Na2Ti5O11 (C2/m) by DFT-PBEsol → static dielectric constant 42.6
NdTiO2N (P212121) by DFT-r2SCAN → static dielectric constant 49.3
CaNb2O6 (C2/m) by r²SCAN+rVV10 → static dielectric constant 14.8; vs experiment: CaNb2O6 (Pbcn): static permittivity 18.1 (powder, microwave dielectric measurement)
K2SnF6 (P42/mnm) by DFT-r2SCAN → static dielectric constant 4.4
ordered ZnTe0.5S0.5 (I-42d) by DFT-r2SCAN → static dielectric constant 10.0
NaNi2S3 (R-3m) by DFT-r2SCAN → static dielectric constant 18.2
MgNbC2O5 (P-1) by r²SCAN+rVV10 → static dielectric constant 12.8
BiB3O6 (R3) by DFT-HSE06 → static dielectric constant 6.0; vs experiment: BiB3O6 (α, C2): static permittivity 13.8 (single crystal, 298 K, component eps33, constant stress)
Pb2MgMoO6 (R3) by DFT-r2SCAN → static dielectric constant 79.6
Cs2PbF6 (P-3m1) by DFT-HSE06 → static dielectric constant 8.5
K2GeF6 (P63mc) by DFT-r2SCAN → static dielectric constant 5.9
M'-LuTaO4 (P2/c) by DFT-r2SCAN → static dielectric constant 18.1; vs experiment: static permittivity 16.2 (M'-type fergusonite, P2/a, ceramic, 300 K, infrared reflectivity fit)
BiInTe3 (R3m) by r²SCAN+rVV10 → static dielectric constant 57.3
SbI3 (C2/m) by r²SCAN+rVV10 → static dielectric constant 35.5; vs experiment: SbI3 (R-3): static permittivity 9.1 (at 3.75e8 Hz)
Cs3LaI4Br2 (P-4) by DFT-r2SCAN → static dielectric constant 7.8
half-Heusler ScPdSb (F-43m) by DFT-r2SCAN → static dielectric constant 19.3
KSeCN (P-1) by r²SCAN+rVV10 → static dielectric constant 4.7
LaBiO2Se (Cmcm) by r²SCAN+rVV10 → static dielectric constant 30.5
BaB2O4 (C2/c) by DFT-r2SCAN → static dielectric constant 6.7; vs experiment: BaB2O4 (β, R3c): static permittivity 8.1 (single crystal, along c, unclamped)
2H-CuScO2 (P63/mmc) by DFT-r2SCAN → static dielectric constant 12.5
Ag2PbBr4 (I4/mmm) by DFT-r2SCAN → static dielectric constant 24.3
RbTlWO4 (C2/c) by DFT-r2SCAN → static dielectric constant 12.2
Lu3In3GeF22 (R-3) by DFT-r2SCAN → static dielectric constant 5.6
AgZn2InTe4 (I-42m) by r²SCAN+rVV10 → static dielectric constant 11.2